SmCuP2 (I4/mmm): calculated and measured properties

Volume
- calculated, PBE: 17.72 Å³/atom
- calculated, r²SCAN: 17.59 Å³/atom
- expt.: 17.90 Å³/atom (diffraction)